DFT results

crystal, space group, case, method, remark, result, lab value
KNbP2O8, C2/c, -, LDA, -, computed maximum bandgap in the neighbourhood of the Fermi energy 2.706 eV; computed HOMO-LUMO energy gap ΔEHL 2.706 eV, -
monoclinic Ni₃PdCo₄, C2/m, "(010) face, 3.8 Å thick", PBEsol, -, electron work function 4.58 eV, -
Mg5La2Y, I4/mmm, "(110) surface, 12.9 Å film", r2SCAN, -, surface energy 0.88 J/m², -
TaSe2, P-6m2, "Re substituting for Ta (site 3 of 3), 1 in 12", r2SCAN+D3(BJ), -, energy of substitution 1.11 eV, -
monoclinic Sc₂YN₃, P2₁/m, "(100) face, 16.9 Å thick", HSE06, -, computed smallest direct gap 0.989 eV, -
trigonal TiLi₂F₆, P3̄1m, -, HSEsol, doubtful, directionally averaged hole effective mass (harmonic mean) 2.082 m₀, -
tetragonal Al₄CuCo₃, P4/mmm, -, r2SCAN, -, N(E) within ~0.2 eV of EF 0.341 states/eV per atom, -
CaCu5-type Fe₅Y, P6/mmm, "lanthanum on the yttrium site (LaY), on 1 of 6 sublattice sites", r2SCAN+rVV10, -, N(E) within ~0.4 eV of EF 0.784 states/eV per atom; spin polarization near EF -63.40 %; cell spin magnetic moment 73.18 μB; maximum local spin moment 2.812 μB, -
trigonal Pt₂Ir, P3̄m1, -, r2SCAN, -, N(E) within ~0.4 eV of EF 1.326 states/eV per atom, -
tetragonal AgBaSb, I4₁md, "(100) face, 4.7 Å thick", PET-MAD-S 1.6 (machine-learned potential), -, surface energy 0.66 J/m², -
orthorhombic HgCdMg₂Te₄, Amm2, "neutral magnesium vacancy (VMg), supercell size: 32 atoms, reference: pure elements", LDA, doubtful: it includes the strain energy of another functional's geometry, E_form 3.86 eV, -
tetragonal ScY₃Mg₂, P4/mmm, "(101) face, 10.4 Å thick", r2SCAN, -, N(E) within ~0.2 eV of EF 1.393 states/eV per atom, -
cubic Ni₃Mo, Pm3̄n, "neutral molybdenum-on-nickel antisite (MoNi), 32-atom supercell, Ni-rich conditions", TM, doubtful: it includes the strain energy of another functional's geometry, E_form 1.60 eV, -
wurtzite GaN, -, -, PBEsol, -, arithmetic mean of the Voigt and Reuss shear moduli 108.1 GPa; VRH Young's modulus 272.1 GPa; single-crystal elastic constant C11 345.4 GPa; single-crystal elastic constant C12 127.1 GPa; single-crystal elastic constant C13 91.43 GPa; single-crystal elastic constant C33 383.0 GPa, "shear modulus 123 GPa (isotropic average of measured elastic constants), Young's modulus 290 GPa, C11 390 GPa (wurtzite), C12 145 GPa (298 K), C13 103.7 GPa (wurtzite, 0 K, antenna-transmission acoustic resonance), C33 379 GPa (wurtzite)"
tetragonal AlTa₄Ge, I422, -, PET-OMAD-S (machine-learned potential), -, heat of formation -0.29 eV per atom, -
monoclinic Al₂Ga₃AsP₃Sb, C2, -, r2SCAN, -, mixing energy relative to Ga₃Al₂P₄Sb and Ga₃Al₂As₄Sb in the Imm2 structure 2.819 meV/atom, -
monoclinic Ti₃HfMg₂O₁₀, Cm, -, SevenNet-0 (machine-learned potential), -, incompressibility 152 GPa, -
orthorhombic Cd₃MgTe₄, Amm2, "copper on the cadmium site (CuCd) (site 1 of 2), on 1 of 12 sublattice sites", GAM, -, energy of substitution 1.46 eV, -
body-centered cubic Na, -, "(111) face, 4.8 Å thick", mBEEF, -, surface energy 0.26 J/m², "Na (bcc, Im-3m): mean surface energy 0.273 J/m² (polycrystal, ultrasonic measurement)"
SrLaIr2Ga2, P-3m1, "(11-20) surface, 8.6 Å film", HSE06, -, N(E) within ~0.2 eV of EF 0.464 states/eV per atom, -
tetragonal W₃Nb₂Ta, P4/mmm, "(110) face, 6.8 Å thick", r2SCAN+SOC, -, electron work function 4.76 eV, -
trigonal La₃Te₂S, P3̄m1, "neutral sulfur vacancy (VS), supercell size: 24 atoms, reference: pure elements", N12, doubtful: it includes the strain energy of another functional's geometry, E_form 4.50 eV, -
Nb4IrPd3Si4, Pm, "Al substituting for Si (site 4 of 4), 1 in 8", PBEsol, -, N(E) within ~0.4 eV of EF 0.518 states/eV per atom, -
tetragonal CoRhTa₄, P4/mcc, -, HISS, -, N(E) within ~0.4 eV of EF 0.595 states/eV per atom, -
rhombohedral Ir₃Hf₂Y₂, R3̄m, -, MACE-MPA-0 (machine-learned potential), -, frequency of the lowest Γ-point optical mode (negative values denote imaginary frequencies) 77.70 1/cm, -
hexagonal GaNi₂Y, P6₃/mmc, -, MACE-MPA-0 (machine-learned potential), -, arithmetic mean of the Voigt and Reuss shear moduli 45.26 GPa; VRH Young's modulus 115.5 GPa; single-crystal elastic constant C11 171.9 GPa; single-crystal elastic constant C12 77.43 GPa; single-crystal elastic constant C13 46.99 GPa; single-crystal elastic constant C33 113.0 GPa, -
cubic AlCr₃, Pm3̄n, "tin on the aluminum site (SnAl), on 1 of 8 sublattice sites", PBEsol, -, energy of substitution 1.23 eV, -
hexagonal Sn₂GaY₆, P6̄2m, -, SevenNet-l3i5 (machine-learned potential), -, arithmetic mean of the Voigt and Reuss shear moduli 18.36 GPa; VRH Young's modulus 49.93 GPa; single-crystal elastic constant C11 91.42 GPa; single-crystal elastic constant C12 49.64 GPa; single-crystal elastic constant C13 51.23 GPa; single-crystal elastic constant C33 60.77 GPa, -
monoclinic Hg₂Cd₃Se₂Te₃, Cm, "(010) face, 9.0 Å thick", SCAN+rVV10, -, EA 4.33 eV, -
Sr2Ca2Mg, I4/mmm, -, PET-OMAD-S (machine-learned potential), -, incompressibility 16 GPa, -
RuPt3, -, "(110) film, about 10 Å thick ({100} on the underlying cubic axes)", PBEsol, -, N(E) within ~0.2 eV of EF 1.292 states/eV per atom, -
tetragonal AlZnCuPd, P4mm, "(110) face, 8.6 Å thick", LDA, -, N(E) within ~0.2 eV of EF 0.323 states/eV per atom, -